Calculated properties

1. tetragonal CaTi$_2$Ir$_2$ (space group I4/mmm), P = 7.5 GPa: r²SCAN lattice parameter a 4.147 angstrom, c 10.72 angstrom, density 9.369 g/cc, average distance from each atom to its closest neighbor 2.643 angstrom, minimum distance from Ti to its nearest neighbors 2.505 angstrom, first-shell Ti bond distance (max.) 2.505 angstrom
2. orthorhombic Sr$_3$Al$_2$SnGe (space group Imm2): r²SCAN lattice parameter a 4.366 angstrom, unit cell dimension b 4.928 angstrom, c 19.61 angstrom, density 4.000 g/cc, average distance from each atom to its closest neighbor 2.944 angstrom
3. wurtzite zinc monosulfide (space group P6$_3$mc): r²SCAN lattice parameter a 3.806 angstrom, c 6.245 angstrom, density 4.130 g/cc, average distance from each atom to its closest neighbor 2.334 angstrom, minimum distance from S to its nearest neighbors 2.334 angstrom, first-shell S bond distance (max.) 2.337 angstrom; vs measured: a = 3.82, c = 6.26 Å (wurtzite, 300 K), density = 4.09 g/cm³ (wurtzite 2H, X-ray density)
4. orthorhombic SiH$_3$I (space group Pmn2$_1$), P = 3 GPa: HSE06+D3 lattice parameter a 6.564 angstrom, unit cell dimension b 5.770 angstrom, c 4.149 angstrom, density 3.340 g/cc, average distance from each atom to its closest neighbor 1.664 angstrom, minimum distance from H to its nearest neighbors 1.472 angstrom
5. tetragonal Rb$_2$MnI$_5$Br (space group I4mm): r²SCAN lattice parameter a 7.913 angstrom, c 11.25 angstrom, density 4.433 g/cc, average distance from each atom to its closest neighbor 2.943 angstrom
6. rhombohedral SnGe$_3$Si$_6$ (space group R3m): r²SCAN lattice parameter a 3.974 angstrom, c 48.77 angstrom, density 3.773 g/cc, average distance from each atom to its closest neighbor 2.398 angstrom, minimum distance from Si to its nearest neighbors 2.344 angstrom, first-shell Si bond distance (max.) 2.507 angstrom
7. orthorhombic WPd$_3$ (space group Fmmm): r²SCAN lattice parameter a 5.442 angstrom, unit cell dimension b 5.440 angstrom, c 7.981 angstrom, density 14.14 g/cc, average distance from each atom to its closest neighbor 2.720 angstrom, avg. distance from W to its 12 NNs 2.755 angstrom
8. cristobalite-type PNO (space group I2$_1$2$_1$2$_1$), (010)-plane biaxial strain: +2%: r²SCAN lattice parameter a 4.529 angstrom, unit cell dimension b 4.769 angstrom, c 7.155 angstrom, density 2.621 g/cc, average distance from each atom to its closest neighbor 1.572 angstrom, minimum distance from O to its nearest neighbors 1.599 angstrom
9. triclinic CdAlCl$_4$ (space group P-1): r2SCAN+D3(BJ) lattice parameter a 6.419 angstrom, unit cell dimension b 6.452 angstrom, c 9.303 angstrom, density 2.871 g/cc, average distance from each atom to its closest neighbor 2.219 angstrom, avg. distance from Cd to its 4 NNs 2.674 angstrom; vs measured: b = 6.555 Å (single crystal, single-crystal structure determination, on the paper's own axes)
10. monoclinic Pb$_2$SiGe$_3$ (space group Cm), P = 6 GPa: r²SCAN lattice parameter a 13.69 angstrom, unit cell dimension b 4.143 angstrom, c 5.919 angstrom, density 7.220 g/cc, average distance from each atom to its closest neighbor 2.439 angstrom, minimum distance from Ge to its nearest neighbors 2.337 angstrom
11. triclinic SiGeN$_2$O (space group P1), (001)-plane biaxial strain: -0.75%: HSE lattice parameter a 5.246 angstrom, unit cell dimension b 5.420 angstrom, c 5.676 angstrom, density 3.972 g/cc, average distance from each atom to its closest neighbor 1.698 angstrom, minimum distance from Si to its nearest neighbors 1.631 angstrom
12. Ge3Si3C2 (space group Pmm2), at 6 GPa: r²SCAN lattice parameter a 3.468 angstrom, unit cell dimension b 3.507 angstrom, c 9.962 angstrom, density 4.470 g/cc, average distance from each atom to its closest neighbor 2.104 angstrom, minimum distance from Si to its nearest neighbors 1.988 angstrom